{"compound": "cobaltite (AsCoS)", "method": "DFT-r2SCAN", "atomic volume [A^3/atom]": 14.3, "expt.": "volume = 14.49 Å³/atom (diffraction)"}
{"compound": "CoNbSn", "space_group": "F-43m, no. 216", "system": "(210) surface plane, no spin", "method": "DFT-r2SCAN", "γ_surf [J/m2]": 2.47}
{"compound": "O5Sc2Sn", "space_group": "C2/c, no. 15", "system": "(010) surface plane", "method": "DFT-r2SCAN", "γ_surf [J/m2]": 1.01}
{"compound": "Ba4Hf3O10", "space_group": "I4/mmm, no. 139", "method": "DFT-r2SCAN", "bulk modulus [GPa]": 143}
{"compound": "Ag2HgS3SeSn", "space_group": "Cm, no. 8", "method": "DFT-r2SCAN", "atomic volume [A^3/atom]": 25.5}
{"compound": "Al4O7Sn", "space_group": "Pmn21, no. 31", "method": "DFT-r2SCAN", "shear modulus [GPa]": 37, "E [GPa]": 91}
{"compound": "O16SnTi7", "space_group": "P1, no. 1", "method": "r²SCANh", "atomic volume [A^3/atom]": 10.9}
{"compound": "Nb8O32Pr7Sr", "space_group": "C2, no. 5", "method": "DFT-HSE06", "remark": "4f levels left out", "calculated energy gap [eV]": 0.00}
{"compound": "CdGa2Cl8", "space_group": "Pc", "method": "DFT-HSE06", "calculated energy gap [eV]": 5.16}
{"compound": "Ho8Cr7WO32", "space_group": "I222", "method": "r²SCAN+U", "remark": "4f moments left out", "magnetic moment [μB/atom]": 0.17}
{"compound": "Sr2SnS4", "space_group": "Ama2", "method": "DFT-HSE06", "calculated energy gap [eV]": 3.61}
{"compound": "Pd2SrZn2", "space_group": "I4/mmm, no. 139", "method": "r²SCAN+rVV10", "atomic volume [A^3/atom]": 19.6}
{"compound": "Ir7Sn", "space_group": "Fm-3m, no. 225", "method": "DFT-r2SCAN", "calculated density [g cm⁻³]": 20.56, "energy above the convex hull of competing phases [meV atom⁻¹]": 74, "cohesion energy [eV per atom]": 6.63, "density of states at the Fermi level [per eV per atom]": 0.64}
{"compound": "BiCd2O6V", "space_group": "Cmc21, no. 36", "method": "DFT-r2SCAN", "bulk modulus [GPa]": 104}
{"compound": "AsSe3Tl", "space_group": "P21, no. 4", "method": "DFT-HSE06", "calculated lowest direct bandgap [eV]": 1.73}
{"compound": "Ga9La2Rh3", "space_group": "C2/c, no. 15", "system": "V_Ga^×", "method": "DFT-r2SCAN", "change in total supercell magnetisation on introducing a vacancy [Bohr magnetons]": 0.00}